PET-OMat-S (machine-learned potential) gives ScIn2N3 (Immm) a formation energy per atom of -0.4 eV per atom.
GGA-PBE predicts that CuZn$_3$ (P6$_3$/mmc) has a N(E) within ~0.2 eV of E$_F$ of 0.216 states/eV per atom.
r2SCAN meta-GGA predicts that the (100) surface of Ru2CoCuAl2 (Cmmm) (4.1 Å film) has a N(E) within ~0.2 eV of E$_F$ of 0.735 states/eV per atom, a degree of spin polarisation around E$_F$ of -35.75 % and a maximum local spin moment of 1.781 μ_B.
GGA-PBEsol gives an isolated sheet of LuTlPI (R3m) (number of layers: 3) (remark: doubtful) an ionization energy of 5.3 eV.
Experimentally, LiCl (Fm-3m) has a longitudinal speed of sound of 5.26 km/s (298 K), a transverse speed of sound of 3.108 km/s (rock salt, 300 K, Hill average of measured single-crystal constants, ultrasonic pulse) and a Debye temperature of 422 K (calorimetric, low-temperature limit). r2SCAN meta-GGA gives rock-salt LiCl (Fm-3m) a longitudinal wave velocity of the polycrystalline aggregate of 5.761 km/s, a polycrystalline transverse sound velocity of 3.453 km/s and a Θ$_D$ (elastic) of 444.4 K.
GGA-PBEsol gives a sheet of TiPt2TeSSe4 an electron work function of 4.7 eV.
GGA-PBEsol predicts that a neutral vacancy on the Sb sublattice (site 1 of 2) in Ga$_3$SbAs$_2$ (P3m1) (cell size N$_{atoms}$ = 48) (remark: doubtful: the moment doesn't fit the electron count, so bands are partly filled on this k-mesh) has a computed HOMO-LUMO gap of 0.000 eV.
PBE+D3(BJ) gives BiSbSe$_3$ (R3m) (remark: without LO-TO splitting) a highest Γ-point phonon frequency of 193 cm⁻¹.
r2SCAN meta-GGA predicts that Li substituting for Cu in Pt3CuAl4 (R3) (1 in 4) (remark: doubtful) has a N(E) within ~0.4 eV of E$_F$ of 0.210 states/eV per atom.
LAK gives a neutral As-on-Rh antisite in RhNiAs (P4/nmm) (24-atom cell) a N(E) within ~0.4 eV of E$_F$ of 0.348 states/eV per atom.
GGA-PBEsol gives La$_2$AlGaO$_6$ (R$\bar{3}$) a V/N of 11 Å³/atom.
In the lab, bulk PbS0.5Se0.5 (alloy, Fm-3m) shows a band gap of 0.33 eV (300 K). HSE06 hybrid DFT gives the (11$\bar{2}$0) Pb$_2$SSe surface (R$\bar{3}$m) (t$_{film}$ = 8.5 Å) a computed direct band gap of 1.820 eV.
AM05 gives Li$_2$SnN$_2$ (P$\bar{3}$m1) a computed maximum gap around the Fermi energy of 2.103 eV and a computed HOMO-LUMO gap of 2.103 eV.
GGA-PBEsol predicts that MnFeO$_3$ (R3c) (remark: not the ground state) has a formation energy per atom of -1.4 eV per atom.
r2SCAN+SOC gives Mn substituting for W (site 1 of 2) in TaW2Mo2C5 (P3m1) (16.7% Mn) a N(E) within ~0.4 eV of E$_F$ of 0.259 states/eV per atom.
AM05 gives V substituting for Ti in Na2CuTiS4 (P-6m2) (1 in 4) (remark: doubtful: it includes the strain energy of another functional's geometry) an energy of substitution of 1.1 eV.
GGA-PBEsol gives the (0001) surface of Mo3InSe3 (P63/m) (11.2 Å film) an average nearest-neighbor distance of 2.644 Å, a film thickness measured between the outermost atomic centers of 9.033 Å and a minimum interatomic distance of 2.470 Å.
In experiments on CoPd (phase not stated), the ordered moment is 2 μB (for Co, neutron diffraction). GGA-PBE predicts that CoPd (P$\bar{6}$m2) has a N(E) within ~0.2 eV of E$_F$ of 0.996 states/eV per atom, an average Fermi velocity of 3.379 10⁵ m/s, a degree of spin polarisation around E$_F$ of -73.89 % and a maximum local spin moment of 1.919 μ_B.
GGA-PBE gives the (100) YTaO$_4$ surface (P2$_1$) (t$_{film}$ = 15.3 Å) an ionization energy of 6.9 eV.
GGA-PBEsol predicts that the (010) NaLiY$_2$Se$_4$ surface (C2/m) (t$_{film}$ = 10.1 Å) has a computed direct band gap of 1.371 eV.
GGA-PBEsol gives the (100) LaCuOS surface (P4/nmm) (t$_{film}$ = 7.9 Å) a surface energy of 0.8 J m⁻².
GGA-PBE gives a neutral La-on-Ag antisite defect in LaAgO$_2$ (P6$_3$/mmc) (cell size N$_{atoms}$ = 32) an average outward displacement of the defect's nearest neighbors of 0.123 Å and a maximum host-atom displacement Δr$_{max}$ of 0.232 Å.
Experimentally, BP (F-43m) has a smallest direct gap of 4.25 eV (film, photo- and electroreflectance). rev-vdW-DF2 gives an isolated sheet of BP (Fmm2) (number of layers: 5) a computed direct band gap of 0.647 eV.
GGA-PBEsol gives 2H-MoS2 (P63/mmc) (under +3.6% of biaxial strain in the (0001) plane) a computed maximum gap around the Fermi energy of 0.387 eV and a computed HOMO-LUMO gap of 0.387 eV.
GGA-PBE gives AlB$_2$N$_3$ (Cm) a computed energy band gap of 2.8 eV.
DFT-LDA gives In$_4$As$_2$PSb (P$\bar{4}$2m) a V/N of 28 Å³/atom.
r2SCAN meta-GGA predicts that a neutral Zn-on-Cd antisite defect (site 1 of 3) in ZnCd$_3$S$_4$ (Cm) (cell size N$_{atoms}$ = 32) has an average outward displacement of the defect's nearest neighbors of -0.155 Å and a maximum host-atom displacement Δr$_{max}$ of 0.190 Å.
PET-OMAD-S (machine-learned potential) predicts that Au$_3$NbSe$_4$ (P$\bar{4}$3m) has a V/N of 27 Å³/atom.
LAK predicts that TiNbCuAl$_5$ (P4/mmm) has a N(E) within ~0.4 eV of E$_F$ of 0.641 states/eV per atom.
DFT-LDA gives an isolated sheet of InGaSSe (R3m) (1 monolayer) (remark: doubtful: it includes the strain energy of another functional's geometry) a formation energy per atom of -0.5 eV per atom.
GGA-PBE gives a neutral vacancy on the Sb sublattice (site 2 of 2) in Sb$_4$Se$_3$Te$_3$ (P$\bar{1}$) (30-atom supercell, referenced to the pure elements) (remark: doubtful: it includes the strain energy of another functional's geometry) an E$_f$ of 1.3 eV.
PBE0@PBE gives the (11-20) surface of MgPbSSe (R3m) (4.0 Å film) a computed direct band gap of 4.188 eV.